## MgCdSn2O4 in Pm
PBE+D3(BJ) results
volume: 16.5 Å³ per atom

## CsCl-type CsAu in Pm-3m
GGA-PBE results
volume: 42.1 Å³ per atom
observed: volume 38.60 Å³/atom (293 K, diffraction)

## TaW2N3 in Amm2, -1.5% biaxial strain in the (100) plane
MACE-MPA-0 (machine-learned potential) results
volume: 10.0 Å³ per atom

## MoSn2 in P6222, -1.6% biaxial strain in the (0001) plane
GGA-PBE results
volume: 19.5 Å³ per atom

## HfSn3O8 in Cmmm, no. 65, under biaxial strain of -1% in the (001) plane
SevenNet-0 (machine-learned potential) results
volume: 12.5 Å³ per atom

## rock-salt titanium mononitride, uniaxial [001] strain of -2%
SevenNet-l3i5 (machine-learned potential) results
volume: 9.5 Å³ per atom
observed: unstrained TiN (Fm-3m): volume 9.51 Å³/atom (diffraction)

## AlSc2N3 in C2/m, no. 12, C2/m ordering, 50% unlike pairs
GGA-PBE results
volume: 10.6 Å³ per atom

## Ge2Sb2S5 in Cm, no. 8
PET-OMAD-S (machine-learned potential) results
volume: 22.5 Å³ per atom

## GeSi13 in R3m, no. 160
PET-OMAD-S (machine-learned potential) results
volume: 20.2 Å³ per atom

## zinc-blende cadmium(II) oxide
GGA-PBEsol results
volume: 16.3 Å³ per atom
observed: CdO (Fm-3m): volume 12.94 Å³/atom (diffraction)

## TaZrCu in I4mm
GGA-PBEsol results
volume: 16.9 Å³ per atom

## CdZn2S3 in P3m1, -1.5% uniaxial strain along [11-20]
CHGNet 0.3.0 (machine-learned potential) results
volume: 22.1 Å³ per atom

## barium metasilicate in Amm2, no. 38, under biaxial strain of +1% in the (001) plane
MACE-MPA-0 (machine-learned potential) results
volume: 14.2 Å³ per atom

## Nb2CN in Pmm2, no. 25, under biaxial strain of +1% in the (100) plane
r2SCAN meta-GGA results
volume: 11.4 Å³ per atom

## KCuVN2 in P-4m2, no. 115, uniaxial [110] strain of -2%
SevenNet-0 (machine-learned potential) results
volume: 15.0 Å³ per atom

## Zn2SO4 in P2/c
PBE+D3(BJ) results
volume: 14.2 Å³ per atom

## ordered WS0.75Se1.25 in Pm, no. 6
GFN1-xTB (tight binding) results
volume: 18.0 Å³ per atom

## Mo2NbCN2 in Pm, -3.6% biaxial strain in the (001) plane
PET-MAD-S 1.6 (machine-learned potential) results
volume: 10.7 Å³ per atom

## Na2WO4 in Fd-3m, +0.8% biaxial strain in the (001) plane
MACE-MPA-0 (machine-learned potential) results
volume: 14.4 Å³ per atom
observed: unstrained Na2WO4 (Fd-3m): volume 13.59 Å³/atom (298 K, diffraction)

## CsNaMgSe2 in P-4m2, no. 115
GGA-PBEsol results
volume: 31.8 Å³ per atom

## CrZrHfN3 in I4mm
BLYP results
volume: 11.7 Å³ per atom

## CuAu-ordered AlGaN2 in P-4m2
PET-OMAD-S (machine-learned potential) results
volume: 10.9 Å³ per atom

## Pb2SeTe in R-3m
GGA-PBEsol results
volume: 30.8 Å³ per atom

## rock-salt germanium monoselenide, P = 6 GPa
GGA-PBEsol results
volume: 19.9 Å³ per atom
observed: GeSe (Pnma) at ambient pressure: volume 22.57 Å³/atom (diffraction)